Computed values

compound & space group & functional & remark & result & measured \\
\hline
Bi2(SO3)(SO4)2 & Cc & HSE06 & - & calculated minimum direct band gap 5.16 eV; calculated band gap in the presence of spin-orbit coupling 4.20 eV & - \\
TlBa2IrNb2O9 & R-3m & HSE06 & - & calculated minimum direct band gap 2.40 eV; calculated band gap in the presence of spin-orbit coupling 2.13 eV & - \\
RbTlAt$_{4}$ & #107 & HSE06 & - & calculated minimum direct band gap 1.84 eV & - \\
cadmium chloride & #164 & HSE06+D3 & - & calculated minimum direct band gap 5.08 eV; calculated band gap in the presence of spin-orbit coupling 4.97 eV; D$_{calc}$ 4.18 g/cc & CdCl2 (R-3m): band gap = 6.4 eV (single crystal, near-normal-incidence reflectance); CdCl2 (hexagonal, R-3m): density = 4.05 g/cm³; CdCl2 (phase not stated): band gap = 6.7 eV (35 K, approximate, onset of interband transition above exciton peak, reflectance) \\
Pb$_{4}$Ho$_{3}$LuO$_{14}$ & #166 & HSE06 & 4f levels left out & calculated minimum direct band gap 2.24 eV; calculated band gap in the presence of spin-orbit coupling 2.21 eV & - \\
chalcopyrite copper gallium telluride & #122 & HSE06 & - & calculated minimum direct band gap 1.33 eV; calculated band gap in the presence of spin-orbit coupling 1.09 eV; D$_{calc}$ 5.83 g/cc; energy relative to the most stable decomposition products -73 meV/atom & band gap = 1.23 eV (chalcopyrite), density = 5.99 g/cm³ (chalcopyrite) \\
Sc$_{2}$SeS$_{2}$ & #71 & HSE06 & - & calculated minimum direct band gap 2.58 eV & - \\
Sr$_{3}$Bi$_{8}$ZnO$_{24}$ & #162 & r2SCAN+rVV10 & - & calculated minimum direct band gap 1.25 eV & - \\
Cs$_{3}$TlNi$_{2}$Te$_{4}$ & #63 & r2SCAN & - & calculated minimum direct band gap 0.89 eV; calculated band gap in the presence of spin-orbit coupling 0.80 eV & - \\
Tl3AsO4 & P63 & HSE06 & - & calculated minimum direct band gap 3.75 eV; calculated band gap in the presence of spin-orbit coupling 3.48 eV; D$_{calc}$ 6.56 g/cc; energy relative to the most stable decomposition products -108 meV/atom & - \\
4H-silicon & - & HSE06 & - & calculated minimum direct band gap 1.94 eV & Si (Fd-3m): smallest direct gap = 3.3 eV (298 K) \\
indium monoxide & #139 & HSE06 & - & calculated minimum direct band gap 1.64 eV & - \\
Ra$_{2}$P$_{2}$S$_{6}$ & #14 & r2SCAN & - & calculated minimum direct band gap 3.71 eV & - \\
Ge$_{3}$Ir$_{2}$Te$_{3}$ & #148 & HSE06 & - & calculated minimum direct band gap 1.24 eV & - \\
LiAlSnSiN4 & P21/c & HSE06 & - & calculated minimum direct band gap 3.76 eV & - \\
ordered HfGe$_{0.5}$Si$_{0.5}$O$_{4}$ & #82 & HSE06 & - & calculated minimum direct band gap 6.65 eV; calculated band gap in the presence of spin-orbit coupling 6.43 eV & - \\